Calculated properties

| crystal | space group | system | functional | remark | result | expt. |
|---|---|---|---|---|---|---|
| Hf$_{3}$ZrO$_{8}$ | P2/m | neutral vacancy on the hafnium sublattice (site 2 of 2), 24-site supercell, all Δμ = 0 relative to the elemental phases | RPBE | doubtful: it includes the strain energy of another functional's geometry | E$_{form}$ 16.39 eV | - |
| 2H-stannic sulfide | - | atomically thin sheet, 1L nanosheet | PBE+D3(BJ) | - | valence band maximum below the vacuum level 6.76 eV | SnS2 (P-3m1): ionisation energy 6.54 eV |
| MnSe | C2/m | I substituting for Se, under +2% of biaxial strain in the (11-20) plane, 1 in 18 | MACE-MPA-0 (machine-learned potential) | - | ΔE$_{sub}$ 1.09 eV | - |
| SnPt$_{2}$S$_{6}$ | - | atomically thin sheet | GGA-PBEsol | - | valence band maximum below the vacuum level 6.09 eV | - |
| ZrRuN2 | R-3m | - | GGA-PBE | - | unit cell dimension a 3.316 Å; c-axis lattice parameter 13.45 Å; volumetric mass density 8.566 g/cm³; average nearest-neighbor distance ⟨d$_{NN}$⟩ 2.198 Å; shortest interatomic distance 2.176 Å | - |
| Hf2TiS6 | C2/m | - | r2SCAN+D3(BJ) | - | theoretical lowest direct band-gap energy E$_{dir}$ 0.812 eV | - |
| Ge$_{2}$SSe | - | atomically thin sheet | GGA-PBE | - | valence band maximum below the vacuum level 4.67 eV | - |
| MgCu2 | Fd-3m | - | WC | - | atomic volume 14.0 Å³ per atom | volume 14.42 Å³/atom (diffraction) |
| TaWC2 | C2/m | (010) surface, 4.7 Å film | GGA-PBEsol | - | surface energy σ 3.20 J/m2 | - |
| cubic Ti$_{3}$Sb | - | - | GGA-PBEsol | - | N(E) within ~0.4 eV of E$_{F}$ 1.528 states/eV per atom | - |
| tungsten(IV) sulfide | P6$_{3}$/mmc | substitutional iron impurity at the tungsten site, 1-in-8 replacement | GGA-PBE | - | theoretical HOMO-LUMO gap 0.038 eV | - |
| Rh$_{2}$Cu$_{3}$Al$_{5}$(010) | Cm | 6.1 Å thick film | GGA-PBE | - | surface energy σ 1.50 J/m2 | - |
| NaAlGe(100) | P4/nmm | 4.2 Å thick film | GGA-PBE | - | valence band maximum below the vacuum level 3.13 eV | - |
| wurtzite CdS | P63mc | - | MACE-MPA-0 (machine-learned potential) | - | formation energy -0.65 eV/atom | formation enthalpy -161.9 kJ/mol (single crystal, 298 K) |
| TiVO$_{3}$ | R3c | neutral oxygen self-interstitial, supercell size: 40 atoms | r²SCAN | not the ground state | maximum host-atom displacement Δr$_{max}$ 0.881 Å | - |
| caesium perrhenate | Fddd | substitutional tungsten impurity at the rhenium site, 1-in-4 replacement | GGA-PBE | - | net spin magnetic moment per cell 1 Bohr magnetons; largest local spin magnetic moment μ$_{spin}$ 0.201 Bohr magnetons | - |
| α-caesium chloride(110) | Pm$\bar{3}$m | 11.5 Å thick film | WC | doubtful: it includes the strain energy of another functional's geometry | surface energy σ 0.16 J/m2 | - |
| chalcopyrite BeSnP$_{2}$(110) | - | 3.8 Å thick film | r2SCAN+D3(BJ) | - | electron affinity (EA) 4.36 eV | - |
| Heusler TiRu$_{2}$Al | - | substitutional manganese impurity at the titanium site, 1-in-8 replacement | GGA-PBEsol | - | unit cell dimension a 6.010 Å; average bond length at the dopant site (8 nearest neighbors) 2.565 Å; relative change in volume per atom -0.763 % | - |
| CrSb2 | Pnnm | Sn substituting for Sb, 1 in 16 | LDA | not the ground state; doubtful: it includes the strain energy of another functional's geometry | ΔE$_{sub}$ 0.37 eV | - |
| InAlAsSb | P3m1 | neutral vacancy on the indium sublattice (next to 4 As), 36-site supercell, all Δμ = 0 relative to the elemental phases | LDA | doubtful: it includes the strain energy of another functional's geometry | E$_{form}$ 3.35 eV | - |
| SnSiO$_{4}$(110) | C222$_{1}$ | 15.8 Å thick film | GGA-PBE | - | surface energy σ 0.53 J/m2 | - |
| BaHfCCl | R3m | neutral C vacancy, 28-atom cell, from the pure elements | GGA-PBE | - | E$_{form}$ 2.67 eV | - |
| LaMn2Li3 | P6/mmm | Lu substituting for La, 1 in 6 | MACE-MPA-0 (machine-learned potential) | - | ΔE$_{sub}$ 0.06 eV | - |
| Sn$_{3}$S$_{5}$Se | - | atomically thin sheet | GGA-PBEsol | doubtful | valence band maximum below the vacuum level 6.64 eV | - |
| TiSnS$_{4}$(110) | Imma | 5.1 Å thick film | LDA | - | theoretical lowest direct band-gap energy E$_{dir}$ 0.590 eV | - |
| Li$_{2}$AgIn$_{2}$ | R3m | - | LDA | doubtful: it includes the strain energy of another functional's geometry | ΔH$_{mix}$ relative to Li$_{3}$In$_{2}$ (R$\bar{3}$m) and Ag$_{3}$In$_{2}$ (R$\bar{3}$m) -55.83 meV per atom | - |
| GaTeCl | Pnnm | atomically thin sheet, 1L nanosheet | PBEsol+D3(BJ) | - | valence band maximum below the vacuum level 6.33 eV | - |
| LuZrAu$_{4}$ | C2/m | - | PET-MAD-S 1.6 (machine-learned potential) | - | formation energy -0.76 eV/atom | - |
| TaWMo | I4mm | neutral Mo-on-W antisite, 27-atom cell, from the pure elements | PET-OMat-S (machine-learned potential) | - | E$_{form}$ -0.07 eV | - |
| Ga$_{2}$SbP | P$\bar{4}$m2 | - | GGA-PBEsol | - | atomic volume 24.1 Å³ per atom | - |
| CdZnTe$_{2}$ | P3m1 | neutral antisite cadmium on the zinc sublattice, 36-site supercell, all Δμ = 0 relative to the elemental phases | MACE-MPA-0 (machine-learned potential) | - | E$_{form}$ -0.07 eV | - |